Ga4Al2SbAs5 (space group P3m1) by PBEsol -> calculated bandgap energy 0.00 eV
La2GaScO6 (space group R-3) by MACE-MPA-0 (machine-learned potential) -> V/N 12.8 Å³/atom
h-BN (space group P63/mmc), +1.5% uniaxial strain along [0001] by rev-vdW-DF2 -> cell parameter a 2.510 angstrom, c 6.646 angstrom, theoretical density 2.273 g/cm^3, average nearest-neighbor distance 1.449 angstrom, smallest first-neighbour distance of nitrogen 1.449 angstrom, distance from nitrogen to the furthest atom in its first coordination sphere 1.449 angstrom [measured: unstrained BN (graphite-like, P63/mmc): density 2.25 g/cm³ (crystal specific gravity); unstrained BN (hexagonal, P63/mmc): a = 2.5, c = 6.66 Å (298 K)]
GeSi5C6 (space group P31m), biaxially strained by -0.5% in the (10-10) plane by PET-OMat-S (machine-learned potential) -> E_strained − E_unstrained 0.853 meV per atom, average of the two in-plane principal stresses (tension taken as positive) -2.593 GPa
HfZrS4, sheet, in-plane uniaxial ε = +1%, ⊥ shortest lattice translation by PBE -> cell parameter a 3.662 angstrom, unit-cell edge length b 6.413 angstrom, average nearest-neighbor distance 2.561 angstrom, thickness excluding van der Waals radii 2.884 angstrom, smallest first-neighbour distance of zirconium 2.572 angstrom, distance from zirconium to the furthest atom in its first coordination sphere 2.586 angstrom
W2SeTe3 (space group P3m1), biaxially strained by +2.4% in the (0001) plane by rVV10 -> V/N 26.1 Å³/atom
In2Ga3N5 (space group R3m) by r2SCAN0 -> calculated smallest direct gap 2.168 eV [measured: In2Ga3N5 (alloy, P63mc): band gap 2.05 eV (film, optical transmission)]
GeSi2N4 (space group Cc), biaxially strained by -2.25% in the (001) plane by GFN1-xTB (tight binding) -> effective mass of electrons 0.72 m₀